Calculated properties

Within r2SCAN+rVV10, Rb3Sb7 [R3] is found to have a density of 3.84 g/cm³ and a cohesive energy (E_coh) of 2.46 eV per atom.
Within r2SCAN with spin-orbit coupling, ordered Cd0.5Zn0.5BeTe2 [No. 121] is found to have a VBM spin splitting (r2SCAN) of 0.000 meV, a Rashba parameter at the VBM (r2SCAN) of 0.04 eV Å, a r2SCAN spin splitting at the conduction band minimum of 3 meV, a Rashba parameter at the conduction band minimum (r2SCAN) of 0.18 eV Å and a proportion of conduction band edge spin polarization along one axis, r2SCAN meta-GGA of 50 %.
MgCa3Si2O8 [No. 14] was studied in DD-r2SCANH, where its Eg^dir − Eg (DD-r2SCANH) equals 0.06 eV.
Y3Ru [Pnma] was studied in DFT-r2SCAN, where its magnetization M equals 0.00 μB/atom.
Within DFT-r2SCAN, Co2MnTiH [No. 71] is found to have a V/N of 10.7 Å³/atom.
AlSr2LiGe2 [No. 59] was studied in DFT-r2SCAN, where its V/N equals 25.3 Å³/atom.
Measurements on Fe2O3 (hematite, R-3c) find a Curie-Weiss temperature of -2000 K. Within r2SCAN linear response, Fe2O3 [No. 5] (transition: Curie) is found to have a θCW (linear response) of -1495 K.
Within DFT-r2SCAN, InNdLi2 [No. 225] is found to have a G-modulus of 33.2 GPa and an elastic modulus (E) of 79 GPa.
Within HSEsol, KCuThS3 [Cmcm] is found to have a V/N of 24.4 Å³/atom.
Within DFT-HSE06, Ba2MgCl6 [Fm-3m] is found to have a calculated electronic band gap of 5.55 eV.
Within DFT-HSE06, LaPTe [No. 11] is found to have a calculated direct band gap of 1.05 eV, a density of 5.86 g/cm³ and an E_compound − E_competing phases of 23 meV/atom.
In the lab, PbClF (P4/nmm) shows a formation enthalpy of -534.7 kJ/mol (298 K). PbClF [No. 70] was studied in DFT-HSE06, where its formation energy from the elements equals -1.75 eV per atom.
Within DFT-r2SCAN, Li2Cu2F7 [Cc] is found to have a maximum atomic magnetic moment μ_max of 1.02 Bohr magnetons, a magnetization of 0.00 T and an energy gain of the FM state over the most stable alternative spin configuration of -17.6 meV per magnetic atom.
Within DFT-r2SCAN, HgPdLa [No. 189] is found to have a V/N of 23.8 Å³/atom.
Pb7TaS2 [No. 164] was studied in r2SCAN+rVV10, where its V/N equals 26.7 Å³/atom.
Ni6MgCaC2 [No. 225] was studied in DFT-PBE, where its V/N equals 11.7 Å³/atom.
Within DFT-r2SCAN, KPt2Si2 [I4/mmm] (no spin) is found to have a density of 8.45 g/cm³, a cohesive energy (E_coh) of 4.84 eV per atom and a Fermi-level density of states of 0.41 per eV per atom.
Na2FeO3H [No. 9] was studied in DFT-r2SCAN, where its density equals 2.88 g/cm³, its E_compound − E_competing phases equals 77 meV/atom and its cohesive energy (E_coh) equals 4.09 eV per atom.
In the lab, FeB (Pnma) shows a formation enthalpy of -71.2 kJ/mol (powder, 298 K). Within DFT (LDA), FeB [No. 63] is found to have a formation energy from the elements of -0.42 eV per atom.
Within r2SCAN+U, Na2BaFeO5 [P4/nmm] is found to have a density of 4.39 g/cm³.
LiSClO3 [P1] was studied in DFT-HSE06, where its calculated direct band gap equals 6.51 eV.
ZnNa5SiP [No. 187] was studied in LAK, where its calculated electronic band gap equals 0.44 eV.
Within DFT-PBE, Ir4SmB4 [No. 86] is found to have a density of 13.65 g/cm³, an E_compound − E_competing phases of -56 meV/atom and a Fermi-level density of states of 0.28 per eV per atom.
MnLiTe2 [No. 156] was studied in DFT-PBE, where its V/N equals 30.5 Å³/atom.
Within DFT-PBE, HgK4P2 [No. 166] is found to have a magnetization M of 0.00 μB/atom.
Within r2SCAN+rVV10, K5CuO2S [P4/mmm] is found to have a density of 2.30 g/cm³, an E_compound − E_competing phases of 4 meV/atom and a cohesive energy (E_coh) of 3.18 eV per atom.
Within DFT-r2SCAN, ZnEuSi [No. 194] is found to have a density of 6.18 g/cm³, an E_compound − E_competing phases of -64 meV/atom, a cohesive energy (E_coh) of 3.35 eV per atom and a Fermi-level density of states of 0.65 per eV per atom.
Within DFT-PBE, YNaTe2 [No. 166] is found to have a G-modulus of 17.9 GPa and an elastic modulus (E) of 45 GPa.
Within r2SCAN+rVV10, AlLi2NaF6 [No. 2] is found to have a magnetization M of 0.00 μB/atom.
Within PBE0, NaMgF3 [R3c] is found to have a calculated electronic band gap of 9.82 eV.
Cu2B2S3 [No. 12] was studied in DFT-HSE06, where its calculated direct band gap equals 3.27 eV.
LuOF [No. 129] was studied in r2SCAN+rVV10, where its formation energy from the elements equals -4.09 eV per atom.